DFT results

LaNbO4 (Pmc21); DFT (PBEsol); atomic volume: 14 Å³ per atom; vs measured: LaNbO4 (C2/c): volume = 13.95 Å³/atom (diffraction)
cubic double perovskite Ba2YNbO6; DFT (PBE); atomic volume: 15 Å³ per atom; vs measured: volume = 14.99 Å³/atom (diffraction)
Y2O3 (R-3c); DFT (PBEsol); atomic volume: 14 Å³ per atom; vs measured: Y2O3 (Ia-3): volume = 14.87 Å³/atom (diffraction)
K4Cd2CS2 (P4/mmm); DFT (r2SCAN); atomic volume: 27 Å³ per atom